Simulation summary

chalcopyrite AgGaS2 (I-42d), -0.8% biaxial strain in the (110) plane
functional: PBEsol
computed smallest direct gap: 0.985 eV
expt.: unstrained AgGaS2 (I-42d): band gap = 2.67 eV (powder, UV-visible diffuse reflectance)

CaNiO2 (No. 123)
functional: HSE06
volume: 11.4 Å³/atom

CsPtF6 (No. 166)
functional: PET-MAD-S 1.6 (machine-learned potential)
bulk modulus: 18 GPa

ordered As2Se0.5S0.5 (No. 164)
functional: HSE06
remark: doubtful: it includes the strain energy of another functional's geometry
energy of formation: 0.04 eV/atom

Cs2Mg2Zn6As3P3 (No. 5), C2 order with 73% unlike pairs
functional: PET-OMat-S (machine-learned potential)
volume: 24.0 Å³/atom

AcCuF6 (No. 166)
functional: SevenNet-l3i5+D3(BJ) (machine-learned potential)
remark: not the ground state
volume: 12.5 Å³/atom

WFeRu6 (No. 123), +3.38% shear strain between [001] and [110]
functional: HSE06
remark: not the ground state
net moment: 0.00 μB/atom

LaKF4 (No. 123)
functional: PBEsol+U+D3(BJ)
bulk modulus: 64 GPa

Sr2Pd3CuBi4 (No. 115)
functional: r2SCAN
density: 9.114 g/cm³
mean distance to the nearest neighbour: 2.906 Å
lattice constant a: 4.782 Å
lattice constant c: 11.11 Å
mean distance from the Cu site to its 4 nearest neighbours: 2.763 Å

Hg3SnS4 (Pm-3m)
functional: LDA
density of states within about 0.2 eV of the Fermi level: 0.170 states/eV per atom
shear modulus (Hill average): 33.39 GPa
Young's modulus (Hill average): 89.87 GPa
elastic constant C11: 175.3 GPa
elastic constant C12: 57.93 GPa
elastic constant C44: 22.46 GPa

ZrTe5 (No. 63), +1.5% uniaxial strain along [001]
functional: revPBE0
computed band gap: 0.53 eV
expt.: unstrained ZrTe5 (orthorhombic Cmcm): band gap = 0.01 eV (single crystal, 2 K, magneto-optical transmission)

InCrFBrCl (No. 25), no spin
functional: r2SCAN
volume: 20.4 Å³/atom

MnTiVS4 (No. 8)
functional: LDA
net moment: 0.33 μB/atom

C12H12S4 (No. 14), at 4 GPa
functional: optB88-vdW
mean electron mass: 5.96 m_e

AuBr3 (No. 14), on the lattice of AuCl3
functional: GW (G0W0 from r2SCAN)
computed band gap: 1.34 eV

Ir3AgCu2 (P3m1)
functional: r2SCAN+rVV10
remark: doubtful: it includes the strain energy of another functional's geometry
energy of formation: 0.16 eV/atom

Ti4SiC3 (P63/mmc)
functional: PET-OMAD-S (machine-learned potential)
elastic constant C44: 164.6 GPa
Poisson's ratio (Hill average): 0.215
longitudinal speed of sound in a polycrystal: 8.941 km/s
transverse speed of sound in a polycrystal: 5.389 km/s
elastic Debye temperature: 790.6 K

Mn5Pt (No. 189)
functional: vdW-DF-cx
remark: doubtful: it includes the strain energy of another functional's geometry
energy of formation: -0.09 eV/atom

SrCu3Ge4O12 (No. 204)
functional: MACE-MPA-0 (machine-learned potential)
remark: without LO-TO splitting
top optical phonon: 584 cm-1

BaPd4O8 (No. 166)
functional: PBEsol
remark: without LO-TO splitting
top optical phonon: 525 cm-1

Nb3Al2Mo4 (P-3m1), -1.5% uniaxial strain along [1-100]
functional: HSE06
computed band gap: 0.00 eV

VSn2TaTe7Se (No. 6), at 4 GPa
functional: vdW-DF2
density of states within about 0.4 eV of the Fermi level: 0.642 states/eV per atom

ordered Sn0.5Ge0.5 (No. 38), -0.5% uniaxial strain along [100]
functional: PBEsol
density of states within about 0.2 eV of the Fermi level: 0.382 states/eV per atom
uniaxial stress, positive in tension: -0.605 GPa

YCu2AlGa (No. 107), at 10 GPa
functional: PBEsol
lattice constant a: 4.013 Å
lattice constant c: 9.599 Å
density: 6.716 g/cm³
mean distance to the nearest neighbour: 2.485 Å
shortest distance from Y to its first shell of neighbours: 3.069 Å
longest distance from Y to its first shell of neighbours: 3.141 Å